Q: What does PBE+U give for CoMnSbO6 (P42nm)?
A: The lattice constant a is 4.586 Å and the lattice constant c is 9.156 Å.

Task: estimate the DFT-PBEsol result for Pt3Cd3Sn2 intermetallic (Pm).
Answer: density of states within about 0.2 eV of the Fermi level 0.331 states/eV per atom

Q: What does PBE0 give for TiO2 (P3221)?
A: The theoretical band gap is 5.8 eV.
When TiO2 (phase not stated) is measured, the band gap is 3.2 eV.

Q: What does DFT-PBE give for an isolated sheet of TiWS2Se2 (remark: doubtful)?
A: The work function is 5.2 eV.

Q: What does PET-OMat-S (machine-learned potential) give for zinc-blende HgS (using the CdS cell parameters) (remark: without LO-TO splitting)?
A: The highest zone-center phonon frequency is 169 cm⁻¹.
Measurements on HgS (F-43m) find a highest zone-centre phonon of 177 cm⁻¹ (film, optical spectra).

Task: estimate the DFT (LDA) result for Fe2CoPd3Ni2 intermetallic (Pmmm) (biaxially strained by -1.5% in the (100) plane).
Answer: net magnetic moment 1.2 μB per atom

Task: estimate the PBE+U result for EuPtGe2 (Immm).
Answer: volume 21 Å³ per atom

Task: estimate the DFT-r2SCAN result for the niobium nitride NbN (P63mc).
Answer: density of states within about 0.2 eV of the Fermi level 0.256 states/eV per atom and mean Fermi velocity 3.183 10⁵ m/s

Task: estimate the PET-OMAD-S+D3(BJ) (machine-learned potential) result for HfTiO4 (F-43m).
Answer: volume 27 Å³ per atom

Task: estimate the revPBE result for FeCoPd2 intermetallic (Pmmm).
Answer: density of states within about 0.2 eV of the Fermi level 0.933 states/eV per atom, mean Fermi velocity 2.916 10⁵ m/s, spin polarisation near the Fermi level -70.69 % and largest spin moment on one atom 2.996 μB

Task: estimate the PBE+D3(BJ) result for GaBNP (P-6m2) (biaxially strained by +0.5% in the (0001) plane).
Answer: strain normal to the (0001) plane -0.256 %

Task: estimate the PBEsol+D3(BJ) result for NaLiSiH6 (F-43m) (+1% uniaxial deformation along [111]).
Answer: volume 9 Å³ per atom